Computed values

crystal, symmetry, system, experiment, method, remark, result
Co2FeGa, Fm-3m, (331) surface, -, r²SCAN, -, work function 4.39 eV
MgVP4O12, C2/c, -, -, HSE06, the magnetic order is undecided, net magnetic moment 0.17 μB per atom
CsCO2N4, P-1, -, -, HSE06, -, calculated band gap 2.67 eV
Ti3FeAs2, P2_1/m, -, -, r²SCAN, -, volume 15.1 Å³ per atom
AsTe2, C2/m, -, -, vdW-DF-cx, -, volume 28.2 Å³ per atom
CuZr2S4, Fd-3m, element: Cu, -, r2SCAN+rVV10, -, binding energy of the loosest Cu atom 0.06 eV; volume that the loosest Cu atom takes up 0.5 Å³; change of the cell's net moment with one Cu atom removed 0.00 μB
Ca3InN, Pm-3m, -, -, r²SCAN, -, shear modulus 38 GPa; Young's modulus 91 GPa
Tm11Ir4In9, Cmmm, -, -, r²SCAN, -, formation energy -0.79 eV per atom
TiO, P-62m, -, -, PBEsol, -, bulk modulus 238 GPa
Ta2MnFe3, P6_3/mmc, -, -, PBEsol, -, formation energy -0.25 eV per atom
CaPt6Ga4, P-6m2, -, -, r²SCAN, -, shear modulus 52 GPa; Young's modulus 141 GPa
Li4Fe3GaO8, P-4m2, -, -, r2SCAN+U, -, formation energy -2.02 eV per atom
L10 FeNi, P4/mmm, (101) surface, -, r²SCAN, -, surface energy 2.34 J/m²
CoIrO4, Cmmm, -, -, r²SCAN, -, shear modulus 125 GPa; Young's modulus 326 GPa
xenotime yttrium phosphate, -, -, "bulk modulus = 132 GPa (zircon, ultrasound)", r²SCAN, -, bulk modulus 149 GPa
RbMgI3 (rubidium magnesium iodide), P6_3/mmc, (10-11) surface, -, r2SCAN+rVV10, -, surface energy 0.20 J/m²
AlZr4N3, P6_3/mmc, -, -, the RPA on the bulk modulus (on r2SCAN's orbitals), -, bulk modulus by the RPA 192 GPa
Mn2CoIn, Imm2, -, -, r²SCAN, -, bulk modulus 99 GPa
Ti3ZnN, Pm-3m, -, -, r²SCAN, -, shear modulus 100 GPa; Young's modulus 251 GPa
Ti6PtSb, Pm-3, -, -, r²SCAN, -, net magnetic moment 0.00 μB per atom
LiVF5·H2O, C2, -, -, r2SCAN+U, the magnetic order is undecided, net magnetic moment 0.10 μB per atom
LaMgNi4, F-43m, (110) surface, -, r²SCAN, -, work function 3.59 eV
B5H9, I4mm, (100) surface, -, r²SCAN, -, surface energy 0.02 J/m²
GeSi7, P1, (01-1) surface, -, r²SCAN, -, surface energy 1.42 J/m²
Zr3Cu3O, Fd-3m, -, -, "PBEsol+DMFT at 600 K with a fixed double counting, paramagnetic", -, "paramagnet's gap by DMFT 0.0 eV; mass enhancement by DMFT 1.00; electronic heat capacity coefficient γ by DMFT, per formula unit 11.5 mJ/(mol K²); instantaneous local moment by DMFT 0.399 μB; lasting local moment by DMFT 0.01 μB"
K2NiH5, P4/mmm, -, -, r²SCAN, -, mass that the first step gives off as H2 2.13 %
Ca2Ga2O5, Ima2, -, -, the RPA on formation and cohesion (on r2SCAN's orbitals), -, cohesive energy by the RPA 4.99 eV per atom; formation energy by the RPA -2.67 eV per atom
Al2O3 (aluminum oxide), Cmc2_1, -, "Al2O3 (phase not stated): density = 3.96 g/cm³, cohesive energy = 6.39 eV per atom", r²SCAN, -, density 2.58 g/cm³; energy above competing phases 98 meV/atom; cohesive energy 6.35 eV/atom
hexagonal Mn5Si3, P63/mcm, -, "formation enthalpy = -48 kcal/mol (D88, 298 K)", r²SCAN, -, formation energy -0.37 eV per atom
ScO2H, R-3m, -, -, r²SCAN, -, net magnetic moment 0.00 μB per atom
Ti2Mn3Si, P6_3/mmc, (10-12) surface, -, r²SCAN, -, surface energy 2.27 J/m²
Ba2MnO4, I4/mmm, -, -, r²SCAN, -, bulk modulus 109 GPa